DFT results

| crystal | space group | functional | remark | maximum local spin moment [Bohr magnetons] | observed |
|---|---|---|---|---|---|
| cerium copper silicide (CeCuSi) | P6$_{3}$/mmc, no. 194 | TASK | - | 0.741 | ordered moment = 1.25 μB (polycrystal, for Ce, 2.5 K, neutron powder diffraction) |
| cesium manganese bromide (CsMnBr$_{3}$) | P6$_{3}$/mmc, no. 194 | r2SCAN+rVV10 | not the ground state | 4.586 | ordered moment = 3.3 μB (for Mn, neutron diffraction) |